Calculated properties

Formula; Space group; Case; Method; Remark; Result; experiment
Tl2InGaSe4; I-42m, #121; uniaxial strain ∥ [001]: +4.5%, transverse dimensions constant; PBE; -; calculated minimum direct band gap 0.876 eV; -
t-Te; -; under biaxial strain of +1.5% in the (10-10) plane; PBEsol; -; cell volume per atom 32 A^3/atom; unstrained Te (P3221): volume 33.77 Å³/atom (diffraction)
In2TeSe; R3m; -; LDA; doubtful; "Voigt–Reuss–Hill shear modulus 14.23 GPa; VRH Young's modulus 36.45 GPa; C11 63.48 GPa; C12 20.41 GPa; C13 15.49 GPa; C33 33.31 GPa"; -
WGa4; Immm; -; PET-OMat-S (machine-learned potential); -; frequency of the lowest Γ-point optical mode (negative values denote imaginary frequencies) 14.76 1/cm; -
4H-SnSe2; P63mc; -; GW (G₀W₀@PBE); -; calculated minimum direct band gap 0.976 eV; SnSe2 (phase not stated): smallest direct gap 1.97 eV (single crystal, 77 K, allowed direct transitions, n-type, optical absorption)
Mo3O; P-31c, #163; -; PET-OMAD-S (machine-learned potential); -; cell volume per atom 13 A^3/atom; -
PbSnO2; -; atomically thin sheet, isotropic in-plane strain of +1%; WC; -; calculated bandgap energy 2.5 eV; -
ScGaN2; P-4m2, #115; uniaxial [100] strain of +4.5%; PBE; -; average electron effective mass 0.29 mₑ; -
ZrGe2N4; R3m, #160; uniaxial [0001] strain of +1.5%; PBEsol; -; "strain energy per atom 1.446 meV per atom; uniaxial stress (tension positive) 2.970 GPa"; -
cubic perovskite BaZrO3; -; uniaxial [001] strain of +2.4%; PBE; -; cell volume per atom 15 A^3/atom; unstrained BaZrO3 (Pm-3m): volume 14.73 Å³/atom (diffraction)
GeBi2Te4; -; sheet; PBE; doubtful; E_vac − E_VBM 5.3 eV; -
B2 AuZn; Pm-3m, #221; under biaxial strain of -2% in the (001) plane; PBE; -; cell volume per atom 16 A^3/atom; unstrained AuZn (Pm-3m): volume 15.58 Å³/atom (diffraction)
CdI2-type FeI2; -; under biaxial strain of -4.5% in the (0001) plane; LDA; -; net magnetic moment μ 0.0 μB per atom; -
BiInTe3; -; atomically thin sheet; SCAN; doubtful; CBM depth below vacuum 4.7 eV; -
FePtPdNi; Pmmm, #47; uniaxial [001] strain of +2%; optB86b-vdW; -; calculated bandgap energy 0.0 eV; -
Sr2Br3I; P-6m2; +1.5% biaxial strain in the (10-10) plane; HSE06@PBE; -; calculated bandgap energy 4.0 eV; -
BiAlO3; I4/mcm, #140; 16 GPa; TASK; -; calculated bandgap energy 2.8 eV; -
Ga2S2Te; I4/mmm; -; PBE; -; enthalpy of formation 0.0 eV atom⁻¹; -
CaPbHfTiO6; P-421m; -; PBEsol+U; -; cell volume per atom 13 A^3/atom; -
GeSSe; P3m1, #156; -; LDA; doubtful: it includes the strain energy of another functional's geometry; enthalpy of formation -0.2 eV atom⁻¹; -
MnZnOS; P3m1, #156; uniaxial [0001] strain of -1.5%; PBE; -; net magnetic moment μ 1.2 μB per atom; -
Nb8As3P5; Cm, #8; under biaxial strain of +2% in the (001) plane; PBEsol; doubtful: the average over energy may be far from the value at the Fermi level itself, and can even change the other way; D(E) averaged from about 0.4 eV below to about 0.4 eV above EF 0.286 states/eV per atom; -
TiV2NbO8; C2/m; +2.4% biaxial strain in the (010) plane; MACE-MPA-0 (machine-learned potential); -; "strain energy per atom 9.570 meV per atom; direction-averaged in-plane stress σip (positive for tension) 5.682 GPa"; -
Cs2SiF6; Fm-3m; at 10 GPa; PBEsol; without LO-TO splitting; top zone-centre optical mode 737 1/cm; Cs2SiF6 (Fm-3m) at ambient pressure: highest zone-centre phonon 723 cm⁻¹ (powder, infrared absorption in Nujol mull)
Al2AsSb; R3m; -; PBEsol0; -; calculated minimum direct band gap 1.810 eV; -
HfSi2N4; R3m, #160; under biaxial strain of -3% in the (11-20) plane; GFN1-xTB (tight binding); -; cell volume per atom 10 A^3/atom; -
KLaMnO4; P4/nmm; -; PBE+U; -; net magnetic moment μ 0.4 μB per atom; -
BaSb2O6; P-31m; -; PBE; -; calculated bandgap energy 2.9 eV; -
kesterite Cu2ZnSnSe4; I-4; -; SCAN; -; calculated bandgap energy 0.0 eV; band gap 1.0 eV (tetragonal)
TaVS5; I4mm; at 2 GPa; LDA; -; D(E) averaged from about 0.2 eV below to about 0.2 eV above EF 0.529 states/eV per atom; -
Ga2PN; P-4m2, #115; 2 GPa; MACE-MPA-0 (machine-learned potential); -; frequency of the lowest Γ-point optical mode (negative values denote imaginary frequencies) 108.5 1/cm; -
Ga4TeSe2S; P3m1, #156; -; PBE+D3(BJ); without LO-TO splitting; top zone-centre optical mode 310 1/cm; -